We ran the study of doping limits (r2SCAN+rVV10, against HSE06's band edges) on AsCdInTe [Pmn2_1, No. 31] and found that its p-type dopability limit above the valence band edge is 0.10 eV and its n-type Fermi-level pinning position below the conduction band edge is -0.50 eV.
We ran DFT-r2SCAN on Cu6KO8 [Pmmm, No. 47] (remark: the magnetic order is undecided) and found that its maximum local moment m_max is 0.48 Bohr magnetons, its volume magnetization μ_0M is 0.00 T, its unsigned degree of spin polarisation at E_F is 0.00 % and its FM stabilisation energy against the most favourable competing order is -18 meV per magnetic atom.
When As6Ba4OZn6 [P-4m2, No. 115] is calculated with r2SCAN+rVV10, the calculated density is 6.01 g/cm³ and the cohesive energy is 3.41 eV atom⁻¹.
When ZnGa2GeN4 [I-4] is calculated with DFT-HSE06, the calculated minimum direct band gap is 2.87 eV. When ZnGa2GeN4 (alloy, P63mc) is measured, the band gap is 3.02 eV.
When a neutral iron-site vacancy in omega-Al7Cu2Fe (Fe-rich growth conditions) is calculated with DFT-r2SCAN, the ΔE_f is 2.35 eV.
We ran DFT-HSE06 on Ag2BeS2Se2Si [C2, No. 5] and found that its calculated band gap E_g is 2.81 eV.
We ran r2SCAN+rVV10 on the (1 1 1) face of MgCu2-type Os2Pr and found that its E_vac − E_F is 2.61 eV.
When AlCd2LiMg2Te6 [C222, No. 21] is calculated with r2SCAN with spin-orbit coupling, the coefficient of the k-linear term in the conduction-band-edge spin splitting calculated with r2SCAN is 0.15 eV Å, the r2SCAN Rashba fraction of the CBM spin texture is 0.00 %, the r²SCAN single-axis weight of the spin polarisation at the bottom of the conduction band is 58 %, the overall proportion of CBM spin polarization along one axis from r2SCAN is 58 % and the valley splitting at the valence band maximum (r2SCAN) is 0.000 meV.